| crystal | space group | system | theory | remark | result | lab value |
|---|---|---|---|---|---|---|
| cubic LaIn | Pm-3m | using the YIn cell parameters | LDA | - | incompressibility 105 GPa | - |
| trigonal BeZnS2 | P3m1 | uniaxial strain ∥ [0001]: +1% | PBEsol | - | volume per atom 17 Å³ per atom | - |
| trigonal GaAlBAs3 | P3m1 | +3% biaxial strain in (11-20), no Poisson relaxation | WC | - | E_strained − E_unstrained 21.59 meV per atom; mean in-plane stress (negative in compression) 5.485 GPa | - |
| B2PSb | R3m | +1% biaxial strain in the (0001) plane | PBEsol | - | a-axis lattice constant 3.487 Å; unit-cell parameter c 16.95 Å; D_calc 4.867 g/cm^3; average nearest-neighbor distance 2.036 Å; minimum distance from P to its nearest neighbors 1.929 Å; longest P–neighbour distance in the first coordination sphere 2.099 Å | - |
| Tc | Fm-3m | - | r2SCAN | - | volume per atom 14 Å³ per atom | Tc (P63/mmc): volume = 14.30 Å³/atom (diffraction) |
| hcp Re | - | (0001) biaxial strain, ε = -1.2% | revPBE | doubtful | average vF 5.572 10⁵ m/s | - |
| cubic YRh2 | Fd-3m | - | r2SCAN | - | volume per atom 18 Å³ per atom | volume = 17.29 Å³/atom (diffraction) |
| zinc-blende AlP | F-43m | -1.5% biaxial strain in the (001) plane | GW (G0W0 from PBE) | - | calculated smallest direct gap 4.278 eV | unstrained AlP (F-43m): smallest direct gap = 3.62 eV (experimental value from Madelung's handbook) |
| hexagonal SbI | P6_3/mmc | - | r2SCAN | - | density of states within about 0.2 eV of the Fermi energy 0.572 states/eV per atom | - |
| zinc-blende BN | - | - | PBEsol | without LO-TO splitting | top zone-centre optical mode 1047 cm⁻¹ | highest zone-centre phonon = 1056 cm⁻¹ (zinc blende (cubic), Raman scattering) |
| trigonal B2NP | P3m1 | (0001) biaxial strain, ε = +1.5% | PBEsol | - | volume per atom 9 Å³ per atom | - |
| alpha-Mg3Bi2 | P-3m1 | - | PBEsol | without LO-TO splitting | top zone-centre optical mode 231 cm⁻¹ | - |
| tetragonal YRu2P2 | I4/mmm | - | LDA | - | volume per atom 15 Å³ per atom | - |
| tetragonal MoGeSi | P4/nmm | - | PBEsol | - | D_calc 7.745 g/cm^3; average nearest-neighbor distance 2.596 Å; a-axis lattice constant 3.243 Å; unit-cell parameter c 8.019 Å; ⟨dNN⟩ (Mo site, 10-fold coordination) 2.653 Å | - |
| rhombohedral ZrMoSi2 | R-3m | - | PBEsol | without LO-TO splitting | top zone-centre optical mode 364 cm⁻¹ | - |
| magnesite (MgCO3) | - | at a pressure of 6 GPa | PET-MAD-S 1.6 (machine-learned potential) | - | directionally averaged lattice thermal conductivity κL at 300 K 22.62 W m-1 K-1; 300 K lattice thermal conductivity (LTC) transverse to the c axis 22.07 W m-1 K-1; lattice thermal conductivity κL along c at 300 K 23.74 W m-1 K-1; mean κ_lat of the monoisotopic crystal at T = 300 K 23.15 W m-1 K-1 | MgCO3 (R-3c) at ambient pressure: thermal conductivity = 7.32 W/(m K) (polycrystal, 99% dense, 308 K, steady state); MgCO3 (magnesite, R-3c) at ambient pressure: thermal conductivity = 5.84 W/(m K) (293 K), thermal conductivity = 5.83 W/(m K) |